Simulation summary

We ran MS2 on SrMgF4 (P21) and found that its unit cell dimension a is 7.487 Å, its cell parameter along the b axis is 16.886 Å, its lattice parameter c is 7.793 Å and its β angle is 104.97 degrees.
When filled skutterudite EuOs4Sb12 is calculated with LAK, the unit cell dimension a is 9.525 Å. Experimentally, it has a = 9.325 Å (single crystal, 296 K, single-crystal X-ray diffraction).